Task: estimate the DFT (r2SCAN) result for the La-Ru-Pb compound LaRu3Pb2 [P6/mmm].
Answer: magnetic moment 0.3 Bohr magnetons per atom

Q: What does DFT-PBEsol give for ordered Mn3Sn0.5Ge0.5C [P4/mmm]?
A: The magnetic moment is 0.6 Bohr magnetons per atom.
When Mn3Sn0.5Ge0.5C (alloy, Pm-3m) is measured, the saturation moment per atom is 0.144 μB (1.8 K, isothermal magnetization M(H)).

Task: estimate the DFT-PBE result for the Ag-Co-Sn compound Ag2CoSn [Fm-3m].
Answer: magnetic moment 0.4 Bohr magnetons per atom

Task: estimate the PBE+U result for Mg2VFe3O8 (magnesium vanadium iron oxide) [C2/m].
Answer: magnetic moment 0.2 Bohr magnetons per atom

Task: estimate the rev-vdW-DF2 result for VMoO5 (vanadium molybdenum oxide) [P4/n] ((001) biaxial strain, ε = -2.4%).
Answer: magnetic moment 0.1 Bohr magnetons per atom

Task: estimate the WC result for HfCo5NiGe6 (hafnium cobalt nickel germanide) [Cmm2] (pressurized to 5 GPa).
Answer: magnetic moment 0.0 Bohr magnetons per atom

Task: estimate the DFT-PBE result for PdCrO2 [C2/m] (+3% uniaxial strain along [010]).
Answer: magnetic moment 0.0 Bohr magnetons per atom

Task: estimate the DFT-PBE result for the Mn-Co-Al compound Mn3Co2Al3 [P-6m2].
Answer: magnetic moment 1.3 Bohr magnetons per atom

Task: estimate the PBE+U result for Eu5PbGe5 (europium lead germanide) [P-6m2].
Answer: magnetic moment 3.2 Bohr magnetons per atom

Q: What does optB86b-vdW give for MnCoP (manganese cobalt phosphide) [Pnma]?
A: The magnetic moment is 0.9 Bohr magnetons per atom.
In experiments on it, the saturation moment per atom is 1 μB (approximate).

Q: What does DFT-PBE give for Lu5Fe19C6 (lutetium iron carbide) [P6/mmm]?
A: The magnetic moment is 0.9 Bohr magnetons per atom.

Task: estimate the DFT-PBEsol result for CoZnO2 (cobalt zinc oxide) [P3m1].
Answer: magnetic moment 0.7 Bohr magnetons per atom

Q: What does DFT (r2SCAN) give for murashkoite (FeP) ((001) biaxial strain, ε = +4.5%)?
A: The magnetic moment is 0.0 Bohr magnetons per atom.

Task: estimate the PBE+U result for Mn2Fe3O8 (manganese iron oxide) [Cmce].
Answer: magnetic moment 0.6 Bohr magnetons per atom

Q: What does PBE+U give for Sr2VGe2O8 [P4bm]?
A: The magnetic moment is 0.1 Bohr magnetons per atom.

Task: estimate the PW91 result for the Mn-Co-Au compound Mn2Co3Au3 [P-4m2].
Answer: magnetic moment 1.5 Bohr magnetons per atom